DFT results

## rock-salt caesium chloride
GGA-PBEsol results
remark: without LO-TO splitting
highest Γ-point phonon frequency: 98 1/cm
observed: CsCl (Pm-3m): highest zone-centre phonon = 101 cm⁻¹ (film, far-infrared transmission)

## Ge7SeTe6 (R3)
GGA-PBEsol results
elastic-constant Debye temperature T$_D$: 240.9 K

## Nb$_5$Ti$_3$C$_4$ (P3m1, no. 156)
PET-OMat-S (machine-learned potential) results
enthalpy of formation: -0.49 eV per atom

## InNaF$_4$ (R$\bar{3}$m, no. 166)
GGA-PBE results
remark: without LO-TO splitting
highest Γ-point phonon frequency: 440 1/cm

## TiSnS4, sheet
GGA-PBE results
VBM depth below vacuum: 6.41 eV

## Sn$_3$SiC$_4$ (P$\bar{4}$3m, no. 215)
GGA-PBEsol results
cell volume per atom: 14.3 Å³/atom

## Sn$_4$NbSc (I422, no. 97), (110) biaxial strain, ε = +0.75%
GGA-PBEsol results
strain perpendicular to the (110) plane: -0.499 %

## InGa3As4 (P3m1)
r2SCAN meta-GGA results
reciprocal of the direction-averaged inverse hole effective mass: 0.128 m_0

## HfZrGe2O8 (I-4m2)
SevenNet-0+D3(BJ) (machine-learned potential) results
remark: without LO-TO splitting
highest Γ-point phonon frequency: 863 1/cm

## lead(II) titanate (PbTiO$_3$) (Pm$\bar{3}$m, no. 221), pressurized to 20 GPa
CHGNet 0.3.0 (machine-learned potential) results
G$_{Hill}$: 84.75 GPa
Young's modulus E in the Hill approximation: 229.0 GPa
elastic tensor component C$_{11}$: 393.5 GPa
elastic tensor component C$_{12}$: 187.8 GPa
elastic tensor component C$_{44}$: 74.46 GPa
Poisson's ratio (Hill): 0.351
observed: PbTiO3 (P4mm) at ambient pressure: Young's modulus = 81 GPa (298 K); PbTiO3 (cubic paraelectric, Pm-3m) at ambient pressure: C11 = 234 GPa (783 K), C44 = 62 GPa (783 K); PbTiO3 (phase not stated) at ambient pressure: Poisson's ratio = 0.2 (approximate, ceramic with PbTiO3 main phase)

## Pb$_2$W (P6$_4$22, no. 181), at the lattice parameters of WSn$_2$
WC results
calculated bandgap energy: 0.00 eV

## InBSeF$_4$ (F$\bar{4}$3m, no. 216)
GGA-PBE results
remark: doubtful
mean density of states in a window of roughly ±0.2 eV centred on E$_F$: 0.081 states/eV per atom